Computed values

With DFT (r2SCAN), we obtain for monoclinic AcTh₃Ru₄ in Pm a V/N of 23.0 A^3/atom. With r2SCAN+rVV10, we obtain for hexagonal KNbO₂ in P6₃/mmc a V/N of 12.5 A^3/atom. Measurements on CdTe (P63mc) find a band gap of 1.47 eV (film, UV-Vis absorption). With hybrid DFT (HSE06), we obtain for wurtzite cadmium telluride a calculated min. direct gap of 1.61 eV and a calculated E_gap with SO coupling of 1.31 eV. With DFT (r2SCAN), we obtain for tetragonal Ta₄RePt₂ in I4/mmm a modulus of rigidity (G) of 107 GPa and a Young's modulus of elasticity of 281 GPa.